Simulation summary

Crystal, Space group, Theory, Lattice constant a [Å], expt.
YbCd6, I23, PBE, 15.815, a = 15.638 Å (diffraction)